First-principles data

crystal  symmetry  method  remark  result  expt.
antifluorite Mg₂Pb  -  PBEsol  -  volume 26 Å³/atom  volume = 26.62 Å³/atom (diffraction)
Cs2 La1 O4 Y1  P2/m  LDA  doubtful: it includes the strain energy of another functional's geometry  formation energy -2.9 eV/atom  -